Calculated properties

formula & space group & case & measured & method & remark & result \\
\hline
GeSc₂SeTeS₂ & Imm2 & - & - & PBEsol & doubtful: the gap is so narrow that the bands may be inverted & electron effective mass m* 0.35 m0 \\
TaNbSe₂Te₂ & P6̄m2 & Sb at the Se position, sublattice concentration 1/8 & - & PET-OMat-S (machine-learned potential) & doubtful: it includes the strain energy of another functional's geometry & substitution energy 1.73 eV \\
(100) NiCu surface & C2/m & d_slab = 4.0 Å & - & PET-OMat-S (machine-learned potential) & - & specific surface energy 1.75 J/m^2 \\
MgCd2ZnS2O2 & Amm2 & - & - & MACE-MPA-0 (machine-learned potential) & - & average volume per atom 19.7 Å³/atom \\
(001) Si surface & C2/m & 11.1 Å layer with hydrogen surface passivation & - & PBE & - & surface energy γ relative to the bulk crystal and gas-phase H₂ -0.031 J/m^2 \\
(112̄0) ordered In₀.₇₅Ga₀.₂₅P surface & R3m & d_slab = 4.1 Å & - & PBEsol & - & specific surface energy 0.56 J/m^2 \\
Ti2N2ClBr & Pmm2 & sheet, 2 layers & - & r2SCAN+rVV10 & doubtful & ionization potential 6.10 eV \\
InTe & C2/m & - & InTe (I4/mcm): band gap 0.22 eV (polycrystal, optical absorption) & r2SCAN & - & theoretical smallest direct gap 0.452 eV \\
TaPt₃S₂Se₆ & Pm & neutral Pt monovacancy (next to 2 S and 4 Se), periodic cell with 36 atoms & - & r2SCAN & - & DOS within ~0.4 eV of EF 0.309 states/eV per atom \\
YScAlN3 & Imm2 & - & - & PBEsol0 & - & theoretical band gap 2.23 eV \\
(001) γ-LiAlO₂ surface & - & d_slab = 6.3 Å & - & LAK & doubtful: it includes the strain energy of another functional's geometry & specific surface energy 1.84 J/m^2 \\
MoSiC₂ & P4̄m2 & Sb at the Mo position, sublattice concentration 1/8 & - & WC & - & DOS within ~0.4 eV of EF 0.603 states/eV per atom \\
GaSb & I-4m2 & under +3% of biaxial strain in the (001) plane & - & WC & - & theoretical HOMO-LUMO gap 0.073 eV \\
(001) Ti₂CrSi₆ surface & C222 & d_slab = 19.3 Å & - & PBE & doubtful & work function φ 3.59 eV \\
TaMoS₄ & P6̄m2 & - & - & PBE+D3(BJ) & - & elastic modulus C33 68.88 GPa; elastic modulus C44 13.70 GPa \\
Hf₃NbC₄ & R3̄m & neutral Hf monovacancy (site 2 of 2), periodic cell with 32 atoms & - & r2SCAN & - & DOS within ~0.4 eV of EF 0.268 states/eV per atom \\
YAuGe & Cmc2₁ & Hf at the Y position, sublattice concentration 1/8 & - & optB86b-vdW & - & DOS within ~0.4 eV of EF 0.294 states/eV per atom \\
β-TiCl₃ & - & Zr at the Ti position, with 25% zirconium & - & PBEsol & - & DOS within ~0.4 eV of EF 0.471 states/eV per atom \\
CaCu5-type LaCu₅ & P6/mmm & Au at the Cu position (8-fold site), with 3.33% gold & - & PBEsol & - & DOS within ~0.4 eV of EF 0.595 states/eV per atom \\
Al5InAs5P & Cm & - & - & PBE & - & average volume per atom 23.9 Å³/atom \\
(010) ordered Sn₀.₅Si₀.₅O₂ surface & Cmmm & d_slab = 16.1 Å & - & rigid-ion Morse (force field) & - & specific surface energy 1.97 J/m^2 \\
Ba₂ScTaO₆ & P4/mmm & Cl at the O position (next to 1 Ta), sublattice concentration 1/24 & - & r2SCAN+D3(BJ) & doubtful & M_tot per cell 0.111 μ_B; maximum site-projected spin moment 0.011 μ_B \\
beta-GaS & - & 2D slab, 3L & bulk GaS (P63/mmc): smallest direct gap 2.8 eV (298 K, approximate one-photon absorption edge) & r2SCAN+D3(BJ) & - & theoretical smallest direct gap 2.572 eV \\
2H-TaS₂ & P6₃/mmc & 2D slab, 1L & - & PBE+D3(BJ) & - & energy of cleavage 0.53 J/m^2 \\
MoGeSi & I4mm & - & - & r2SCAN & - & DOS within ~0.2 eV of EF 0.086 states/eV per atom \\
(001) InBi surface & P4/nmm & d_slab = 10.0 Å & - & LDA & - & work function φ 4.64 eV \\
alpha-GeSe & - & 2D slab, 4L & GeSe (orthorhombic (GeS-type, Pnma)): ionisation energy 5.47 eV (photoemission) & HSE06@PBE & - & ionization potential 4.82 eV \\
LaRhGe₃ & I4mm & - & - & r2SCAN & - & DOS within ~0.2 eV of EF 0.313 states/eV per atom \\
SnSi₃S₄Se₄ & - & 2D slab & - & PBE & - & ⟨dNN⟩ 2.429 Å; thickness between the outermost atoms 2.853 Å; lattice constant a 7.020 Å; average distance from Si to its 6 nearest neighbors 2.435 Å; average distance from Sn to its 6 nearest neighbors 2.595 Å \\
(110) TiRuTe surface & F4̄3m & d_slab = 6.4 Å & - & r2SCAN & - & theoretical band gap 0.24 eV \\
(112̄0) PdTeSe surface & P3m1 & d_slab = 3.9 Å & - & PBE & - & specific surface energy 0.35 J/m^2 \\
(112̄0) ordered Mg₀.₅Zn₀.₅Se surface & P3m1 & d_slab = 8.3 Å & - & HSE06@PBE & - & ionization potential 6.64 eV \\